compound; symmetry; functional; result; experimental value
ZnSi4P4Br2; P-3m1; r2SCAN+rVV10; "shear modulus 24 GPa; Young's modulus 60 GPa"; -
Ra2AcNbO6; C2/m; r2SCANh; calculated Eg 4.34 eV; -
Hf3Zr3N8; R3; r2SCAN+rVV10; net magnetization 0.00 μ_B/atom; -
BaN2 (barium diazenide); I4/mmm; r2SCAN+rVV10; net magnetization 0.00 μ_B/atom; -
KAuF2; I41/amd; r²SCAN; "crystal density 5.77 g/cm^3; cohesion energy 3.24 eV/atom"; -
TmNiBe2; R-3m; GGA-PBE; bulk modulus B0 104 GPa; -
NaAsF6; Fm-3m; r²SCAN; formation energy -2.57 eV/atom; -
cubic perovskite caesium tin chloride; -; r2SCAN+rVV10; atomic volume 33.7 Å³/atom; volume 33.35 Å³/atom (diffraction)
K2MnCl4 (potassium tetrachloromanganate(II)); I212121; r2SCAN+U; "maximum local moment m_max 4.49 μ_B; magnetization 0.00 T; ferromagnetic stabilization energy relative to the lowest competing magnetic order -16 meV per magnetic atom"; -
KAgCO3 (silver potassium carbonate); Ibca; r2SCANh; net magnetization 0.00 μ_B/atom; -
CaZnS2; P63mc; r²SCAN; "crystal density 3.20 g/cm^3; energy above the convex hull of competing phases 167 meV per atom; cohesion energy 3.92 eV/atom"; -
CrCl2 (chromium dichloride); R-3; r2SCAN+U; formation energy -1.27 eV/atom; CrCl2 (orthorhombic, Pnnm): formation enthalpy -94.5 kcal/mol (298 K)
BaCuTeF; P4/nmm; HSE; formation energy -2.14 eV/atom; -
monoclinic potassium trifluorochromate(II); -; r2SCAN+U; "maximum local moment m_max 3.11 μ_B; magnetization 0.00 T; ferromagnetic stabilization energy relative to the lowest competing magnetic order -2 meV per magnetic atom"; ordered moment 3.34 μB (monoclinic perovskite (I112/m), for Cr, 10 K, neutron powder diffraction)
Fe2NiAl; P42/mmc; GGA-PBE; net magnetization 1.15 μ_B/atom; Fe2NiAl (inverse Heusler, Hg2CuTi type, F-43m): saturation moment per atom 1.115 μB (SQUID magnetometry)
Fe11Co3Rh2; Pm-3m; r²SCAN; "crystal density 8.61 g/cm^3; cohesion energy 4.92 eV/atom; density of states at the Fermi energy 0.446 per eV per atom"; -